{"formula": "LiNb2S4", "sg": "R-3m", "xc": "optB86b-vdW", "crystallographic density Dx [g/cm3]": 4.39, "energy above the convex hull of competing phases [meV atom⁻¹]": 26, "electronic density of states at the Fermi level N(EF) [per eV per atom]": 0.43}
{"formula": "CN2Zn", "sg": "I-42d", "xc": "r2SCAN+rVV10", "crystallographic density Dx [g/cm3]": 3.42, "energy above the convex hull of competing phases [meV atom⁻¹]": -121, "E_coh [eV per atom]": 4.91}
{"formula": "Al3AuCa3Ge2", "sg": "P-62m", "xc": "r2SCAN+rVV10", "crystallographic density Dx [g/cm3]": 4.90, "energy above the convex hull of competing phases [meV atom⁻¹]": -52, "E_coh [eV per atom]": 4.00, "electronic density of states at the Fermi level N(EF) [per eV per atom]": 0.13}
{"formula": "Mg2NaRe2Ta3", "sg": "P4/mmm", "xc": "r²SCAN", "crystallographic density Dx [g/cm3]": 10.44, "E_coh [eV per atom]": 5.47, "electronic density of states at the Fermi level N(EF) [per eV per atom]": 0.646}
{"formula": "AsPd4Zn", "sg": "Pnma", "xc": "r²SCAN", "crystallographic density Dx [g/cm3]": 10.34, "energy above the convex hull of competing phases [meV atom⁻¹]": 31, "E_coh [eV per atom]": 3.87, "electronic density of states at the Fermi level N(EF) [per eV per atom]": 0.36}
{"formula": "Ba2CuO3", "sg": "Immm", "xc": "r2SCAN+rVV10", "crystallographic density Dx [g/cm3]": 6.36, "energy above the convex hull of competing phases [meV atom⁻¹]": -35, "E_coh [eV per atom]": 5.09}
{"formula": "Ga2Mo3O12", "sg": "R-3", "xc": "r²SCAN", "crystallographic density Dx [g/cm3]": 3.70, "energy above the convex hull of competing phases [meV atom⁻¹]": -5, "E_coh [eV per atom]": 5.41}
{"formula": "AlAs", "sg": "P63", "xc": "r2SCAN+rVV10", "crystallographic density Dx [g/cm3]": 3.66, "energy above the convex hull of competing phases [meV atom⁻¹]": 43, "E_coh [eV per atom]": 3.97, "measured": "AlAs (F-43m): cohesive energy 3.82 eV per atom (with the zero-point energy taken out); AlAs (zincblende, F-43m): density 3.76 g/cm³ (calculated from lattice parameter)"}
{"formula": "CeCuNi", "sg": "Pnma", "xc": "r²SCAN", "crystallographic density Dx [g/cm3]": 8.51, "E_coh [eV per atom]": 4.39, "electronic density of states at the Fermi level N(EF) [per eV per atom]": 1.156}
{"formula": "Sm2CoHfO6", "sg": "P21/c", "xc": "r2SCAN+U+rVV10", "crystallographic density Dx [g/cm3]": 8.43, "energy above the convex hull of competing phases [meV atom⁻¹]": -2}
{"formula": "Br5IrSn", "sg": "P21", "xc": "r²SCAN", "crystallographic density Dx [g/cm3]": 4.86, "E_coh [eV per atom]": 3.04}
{"formula": "AsNaPtS2", "sg": "P21", "xc": "r2SCAN+rVV10", "crystallographic density Dx [g/cm3]": 5.52, "energy above the convex hull of competing phases [meV atom⁻¹]": 6, "E_coh [eV per atom]": 4.03}
{"formula": "TaAlB4", "sg": "Immm", "xc": "r²SCAN", "crystallographic density Dx [g/cm3]": 7.83, "energy above the convex hull of competing phases [meV atom⁻¹]": 60, "electronic density of states at the Fermi level N(EF) [per eV per atom]": 0.15}
{"formula": "N4Zr3", "sg": "P21/m", "xc": "r²SCAN", "crystallographic density Dx [g/cm3]": 6.17, "E_coh [eV per atom]": 6.92, "electronic density of states at the Fermi level N(EF) [per eV per atom]": 0.127, "measured": "N4Zr3 (cubic (c-N4Zr3), I-43d): density 7.15 g/cm³"}
{"formula": "S2Ta5", "sg": "I4/mmm", "xc": "optB88-vdW", "crystallographic density Dx [g/cm3]": 13.23, "energy above the convex hull of competing phases [meV atom⁻¹]": 38, "electronic density of states at the Fermi level N(EF) [per eV per atom]": 0.47}
{"formula": "PdSe", "sg": "P42/mmc", "xc": "r²SCAN", "crystallographic density Dx [g/cm3]": 7.04, "energy above the convex hull of competing phases [meV atom⁻¹]": 34, "E_coh [eV per atom]": 3.67, "electronic density of states at the Fermi level N(EF) [per eV per atom]": 0.19, "measured": "PdSe (P42/m): density 7.8 g/cm³"}